First-principles data

Ta₃V₂C₅ (I4/mmm, #139) | HSE (remark: doubtful: it includes the strain energy of another functional's geometry) | formation energy: -0.61 eV per atom
CaInCl₃ (Cmcm, #63), neutral H interstitial, relative to the pure elements, supercell of 30 atoms | r²SCAN (remark: doubtful: it includes the strain energy of another functional's geometry) | formation energy: 1.51 eV
rhombohedral indium(III) oxide | PBEsol+D3(BJ) (remark: doubtful: it includes the strain energy of another functional's geometry) | formation energy: -1.69 eV per atom [experiment: formation enthalpy -925.92 kJ/mol (α, 298 K)]
HfSi2 (P6222) | r²SCAN | volume: 16.0 Å³ per atom [experiment: HfSi2 (Cmcm): volume 16.23 Å³/atom (diffraction)]
In4NP3 (Pmm2), neutral N-on-P antisite (site 2 of 2), 32-atom cell, from the pure elements | DFT-LDA (remark: doubtful: it includes the strain energy of another functional's geometry) | formation energy: 1.11 eV
V₃Pd₄ (Cmmm, #65), substitutional Pt impurity at the Pd site (15-fold site), site fraction 1/16 | r2SCAN+SOC | substitution energy: -0.48 eV
zircon (ZrSiO₄), substitutional C impurity at the O site, site fraction 1/24 | TM | net spin moment of the cell: 2 μB | largest spin moment on one atom: 0.736 μB
In3GaN4 (I-42m), neutral H interstitial, 32-atom cell, from the pure elements | BLYP+D3 (remark: doubtful: it includes the strain energy of another functional's geometry) | formation energy: 1.32 eV